Computed values

TiAl2 (Cmmm), at 6 GPa | HSE06 | mean atomic volume: 15 Å3/atom; vs measured: TiAl2 (Cmmm) at ambient pressure: volume = 16.09 Å³/atom (diffraction)